* Pd2Se3S in P21, -0.75% biaxial strain in the (001) plane: rev-vdW-DF2 lattice parameter a 5.842 Å, length of lattice vector b 5.744 Å, c lattice constant 7.392 Å, density 6.451 g/cm^3, mean nearest-neighbor separation 2.367 Å, d_min(Se–first shell) 2.270 Å
* cuprite red copper oxide: PBEsol shear modulus (VRH average) 2.51 GPa, modulus of elasticity (Hill average) 7.49 GPa, elastic stiffness constant C11 147.6 GPa, elastic stiffness constant C12 130.2 GPa, elastic stiffness constant C44 0.71 GPa; vs experiment: shear modulus = 10.35 GPa (Cu2O type, Hill average from single-crystal elastic constants, ultrasonic pulse), Young's modulus = 30.12 GPa, C11 = 121 GPa (cuprite, simple cubic, quoted earlier experiment), C12 = 105 GPa (cuprite, simple cubic, quoted earlier experiment), C44 = 10.9 GPa (cubic)